First-principles data

crystal; space group; case; method; remark; calculated energy gap [eV]; measured
GaAlO₃; -; (100) slab, roughly 12 angstroms thick, using the ordered phase's crystallographic axes, outermost aluminum atoms replaced by indium; PBE; -; 2.28; -
(0 1 0) MoGeSi surface; Fdd2, orthorhombic; 8.8 Å thick film; r2SCAN+rVV10; -; 0.00; -
V₂NbB₂C; P3̄m1, trigonal; -; PBE; -; 0.00; -
(1 0 0) PbS₂ surface; I4/mcm, tetragonal; 9.1 Å thick film; PBEsol; doubtful: the gap is so narrow that the bands may be crossed or inverted; 0.02; -
MgAl₂H₈; P3̄m1, trigonal; -; HSE06; -; 5.76; -
LiSrIn₃P₄; P4̄3m, cubic; -; PBE+D3; -; 0.38; -
(1 0 0) BaSi surface; Cmcm, orthorhombic; 12.3 Å thick film; LDA; -; 0.00; -
(0 1 0) LuTaO₄ surface; Pc, monoclinic; 10.1 Å thick film; HSE06; -; 5.43; -
α-quartz SiO2; P3221; -; PBE0@PBE; -; 8.56; band gap = 9.0 eV (quartz, approximate)
(0 0 1) Ba₂SnO₄ surface; I4/mmm, tetragonal; 6.7 Å thick film; HSE06@PBE; -; 3.60; -
Ge2ZrTiO6; I4mm; -; PBE; -; 1.72; -
ordered ZrSi₀.₅Ge₀.₅; P2₁/m, monoclinic; -; LDA; -; 0.00; -
Hf₃ZrS₅Se₃; Pm, monoclinic; -; r2SCAN+rVV10; -; 0.91; -
Fe₂MnPtNi₄; Pmm2, orthorhombic; -; PBEsol; -; 0.00; -
Cd₃TeSe₂; Cm, monoclinic; -; HSE06@PBE; -; 1.06; -
TaNbV₂O₁₀; Pm, monoclinic; -; HSEsol; -; 2.78; -
(112̄0) KO₃Br surface; R3m, rhombohedral; 11.8 Å thick film; HSE06; -; 5.61; -
(101̄0) wurtzite LiI surface; -; 7.9 Å thick film; HSE06; -; 5.44; LiI (P63mc): optical gap = 6.12 eV (film, exciton spectrum)
Ce2O3; P-3m1; (0001) surface, 11.9 Å film; revPBE; -; 0.00; bulk Ce2O3 (P-3m1): band gap = 2.4 eV (optical measurement)
Ta₃Si₃C₅; Cm, monoclinic; -; revTPSS; -; 0.00; -
(1 0 0) BiCuSeO surface; P4/nmm, tetragonal; 4.0 Å thick film; PBE; -; 0.43; bulk BiCuSeO (ZrSiCuAs type, P4/nmm): band gap = 0.8 eV (approximate)
ScGaIn2O6; R3; -; HSE06; -; 3.76; -
Se₂S; P1, triclinic; -; HSE06@PBE; -; 1.61; -
ordered Cd₀.₅Hg₀.₅Te; P4̄m2, tetragonal; -; HSE06; -; 0.58; -
HfCl₄; P2/c, monoclinic; -; PBE0@PBE; -; 6.20; -
rocksalt LaSb; Fm3̄m, cubic; -; PBE; -; 0.00; band gap = 0 eV (NaCl type, a metal, no gap)
(1 1 0) InN surface; F4̄3m, cubic; 14.1 Å thick film; BLYP; -; 0.29; bulk InN (zincblende, F-43m): band gap = 0.61 eV (direct)
Cu2SnS3; Cc; (010) surface, 11.6 Å film; HSEsol; doubtful: the cells may differ in a second way, such as a distortion that only some of them made, so their differences needn't come from the stated change; 0.36; -
ordered InSe₀.₅S₀.₅; Cm, monoclinic; 2D sheet, number of layers: 1; HSE06@PBE; -; 2.47; -
2H-GaS; -; 2D sheet, 2-layer; HSE06@PBE; -; 2.82; GaS (beta-GaS, hexagonal layered, P63/mmc): band gap = 2.44 eV (few layers, 10.3 nm, spectroscopic imaging ellipsometry)
(112̄0) B₂AsSb surface; R3m, rhombohedral; 7.1 Å thick film; r2SCAN; -; 0.54; -
InAlSe3; R3c; -; PBE; -; 0.26; -